First-principles data

wurtzite Si0.5Ge0.5 (P63mc), +2.4% strain along [11-20], no Poisson relaxation by GGA-PBEsol → strain energy per atom 6.099 meV atom⁻¹, uniaxial stress σ (positive in tension) 3.736 GPa
elemental magnesium (Im-3m) by DFT-LDA → cell volume per atom 21.5 Å3/atom; vs lab value: Mg (P63/mmc): volume = 23.24 Å³/atom (diffraction)